First-principles data

According to DFT-r2SCAN, Sr(NO3)2 (space group Pa-3) has a ∂E$_g$/∂p of 5.5 meV/GPa, a calculated band-gap deformation potential dE_g/d ln V of -0.20 eV, a calculated derivative of the smallest direct gap with respect to ln V of -0.20 eV and a bulk modulus (K) of 37.2 GPa. Experimentally, Sr(NO3)2 (Pa-3) has a bulk modulus of 33.7 GPa (at 293 K). At the r2SCAN+U level, manganese niobate (MnNb$_2$O$_6$) (space group C2/m) shows a ∂E$_g$/∂p of -58.7 meV/GPa, a calculated band-gap deformation potential dE_g/d ln V of 6.61 eV, a calculated derivative of the smallest direct gap with respect to ln V of 6.87 eV, a logarithmic derivative of the magnetic moment with respect to volume of 0.06 and a bulk modulus (K) of 113 GPa. According to DFT-r2SCAN, Cu$_7$BaK$_3$S$_6$ (space group C2/m) has a ∂E$_g$/∂p of -29.5 meV/GPa, a calculated band-gap deformation potential dE_g/d ln V of 1.19 eV, a calculated derivative of the smallest direct gap with respect to ln V of 1.12 eV and a bulk modulus (K) of 40.4 GPa. At the r2SCAN+U level, MnRb$_2$Cl$_2$F$_2$ (space group I4/mmm) shows a ∂E$_g$/∂p of 78.5 meV/GPa, a calculated band-gap deformation potential dE_g/d ln V of -2.28 eV, a calculated derivative of the smallest direct gap with respect to ln V of -2.47 eV, a logarithmic derivative of the magnetic moment with respect to volume of 0.03 and a bulk modulus (K) of 29.0 GPa. At the DFT-r2SCAN level, GaZnAgF$_6$ (space group P$\bar{3}$1c) shows a ∂E$_g$/∂p of -70.8 meV/GPa, a calculated band-gap deformation potential dE_g/d ln V of 3.45 eV, a calculated derivative of the smallest direct gap with respect to ln V of 3.45 eV and a bulk modulus (K) of 48.7 GPa. At the DFT-r2SCAN level, Y$_7$LaO$_{12}$ (space group C2/c) shows a ∂E$_g$/∂p of 26.2 meV/GPa, a calculated band-gap deformation potential dE_g/d ln V of -3.81 eV, a calculated derivative of the smallest direct gap with respect to ln V of -4.11 eV and a bulk modulus (K) of 146 GPa. At the r2SCAN+rVV10 level, C$_{18}$H$_{20}$MnN$_4$O$_8$ (space group P$\bar{1}$) shows a ∂E$_g$/∂p of 19.0 meV/GPa, a calculated band-gap deformation potential dE_g/d ln V of -0.30 eV, a calculated derivative of the smallest direct gap with respect to ln V of -0.40 eV, a logarithmic derivative of the magnetic moment with respect to volume of -0.02 and a bulk modulus (K) of 15.8 GPa. According to DFT-r2SCAN, Ag6SbAsS6 (space group R3) has a ∂E$_g$/∂p of -106 meV/GPa, a calculated band-gap deformation potential dE_g/d ln V of 3.22 eV, a calculated derivative of the smallest direct gap with respect to ln V of 2.88 eV and a bulk modulus (K) of 30.3 GPa. At the DFT-r2SCAN level, Gd3SbO3 (space group C2/m) shows a ∂E$_g$/∂p of 13.3 meV/GPa, a calculated band-gap deformation potential dE_g/d ln V of -1.33 eV, a calculated derivative of the smallest direct gap with respect to ln V of -1.34 eV, a logarithmic derivative of the magnetic moment with respect to volume of 0.02 and a bulk modulus (K) of 100 GPa. According to r2SCAN+rVV10, BiLa$_2$As$_3$ (space group Imm2) has a ∂E$_g$/∂p of -31.7 meV/GPa, a calculated band-gap deformation potential dE_g/d ln V of 2.05 eV, a calculated derivative of the smallest direct gap with respect to ln V of 2.08 eV and a bulk modulus (K) of 64.6 GPa. At the DFT-r2SCAN level, RbNdMo2O8 (space group Pbcn) (remark: 4f levels left out) shows a ∂E$_g$/∂p of -13.8 meV/GPa, a calculated band-gap deformation potential dE_g/d ln V of 0.38 eV, a calculated derivative of the smallest direct gap with respect to ln V of 0.38 eV and a bulk modulus (K) of 27.8 GPa. At the r2SCAN+U level, FeGaIrO6 (space group P-31c) shows a ∂E$_g$/∂p of -10.4 meV/GPa, a calculated band-gap deformation potential dE_g/d ln V of 1.93 eV, a calculated derivative of the smallest direct gap with respect to ln V of 1.93 eV, a logarithmic derivative of the magnetic moment with respect to volume of 0.29 and a bulk modulus (K) of 185 GPa.